| formula | space group | method | remark | result | lab value |
|---|---|---|---|---|---|
| tetragonal SrYCuCoO5 | P4mm, No. 99 | r²SCAN | - | maximum on-site magnetic moment 2.57 Bohr magnetons; magnetization 0.00 T; min(E_non-FM) − EFM -191 meV per magnetic atom | - |
| cubic SrCu3Mn4O12 | Im-3, No. 204 | PBE | - | maximum on-site magnetic moment 2.27 Bohr magnetons; magnetization 0.54 T; min(E_non-FM) − EFM 38 meV per magnetic atom | - |
| tetragonal FeB2O4 | I-4, No. 82 | r²SCAN+U | - | maximum on-site magnetic moment 3.44 Bohr magnetons; magnetization 0.00 T; min(E_non-FM) − EFM -13.7 meV per magnetic atom | - |
| rhombohedral Ni5O8 | R-3m, No. 166 | r²SCAN | - | maximum on-site magnetic moment 1.68 Bohr magnetons; magnetization 0.37 T; magnitude of the spin polarization at the Fermi level 100 %; min(E_non-FM) − EFM 20 meV per magnetic atom | - |
| orthorhombic LaPaAl2 | Amm2, No. 38 | r²SCAN | the magnetic order is undecided | maximum on-site magnetic moment 0.97 Bohr magnetons; magnetization 0.00 T; magnitude of the spin polarization at the Fermi level 0.0 %; min(E_non-FM) − EFM -2 meV per magnetic atom | - |
| cubic VF2 | Pa-3, No. 205 | PBE | - | maximum on-site magnetic moment 2.24 Bohr magnetons; magnetization 0.00 T; min(E_non-FM) − EFM -4 meV per magnetic atom | - |
| cubic GdAu4In3 | Im-3m, No. 229 | PBE | - | maximum on-site magnetic moment 6.98 Bohr magnetons; magnetization 0.48 T; magnitude of the spin polarization at the Fermi level 7 %; min(E_non-FM) − EFM 22 meV per magnetic atom | - |
| FePO4 | C222 | r²SCAN | the magnetic order is undecided | maximum on-site magnetic moment 3.77 Bohr magnetons; magnetization 0.00 T; min(E_non-FM) − EFM -29.1 meV per magnetic atom | FePO4 (Pnma): ordered moment 4.15 μB (for Fe, at 2 K, by neutron diffraction, on a powder) |
| monoclinic Fe2S3 | Cc, No. 9 | r²SCAN | - | maximum on-site magnetic moment 3.35 Bohr magnetons; magnetization 0.00 T; min(E_non-FM) − EFM -555 meV per magnetic atom | - |
| orthorhombic Cu3O4 | Imma, No. 74 | r²SCAN | - | maximum on-site magnetic moment 0.93 Bohr magnetons; magnetization 0.00 T; magnitude of the spin polarization at the Fermi level 0.0 %; min(E_non-FM) − EFM -16 meV per magnetic atom | - |
| Sr2YRuO6 | P21/c | r²SCAN+rVV10 | - | maximum on-site magnetic moment 1.59 Bohr magnetons; magnetization 0.00 T; min(E_non-FM) − EFM -38 meV per magnetic atom | ordered moment 1.96 μB (powder, for Ru, neutron diffraction) |
| orthorhombic Na3CrO4 | Pmn21, No. 31 | PBE | - | maximum on-site magnetic moment 0.73 Bohr magnetons; magnetization 0.10 T; magnitude of the spin polarization at the Fermi level 100 %; min(E_non-FM) − EFM 6 meV per magnetic atom | - |